First-principles data

| formula | symmetry | case | experiment | functional | remark | result |
|---|---|---|---|---|---|---|
| SnGeSi2O8 | P1 | +1% biaxial strain in the (001) plane | - | GLLB-SC | - | mean electron mass 0.77 m_e |
| Bi2SeTe2 | - | two-dimensional crystal | - | DFT-PBEsol | - | energy of formation -0.22 eV/atom |
| B4 zinc(II) oxide | - | - | highest zone-centre phonon = 552 cm⁻¹ (the silent B1 mode, at 10 K, by inelastic neutron scattering, on a single crystal) | r2SCAN+D3(BJ)-ATM | without LO-TO splitting | top optical phonon 550 cm-1 |
| YGaSc2Al2N6 | C2 | at 6 GPa | - | PET-OMat-S+D3(BJ) (machine-learned potential) | - | volume 10.3 Å³/atom |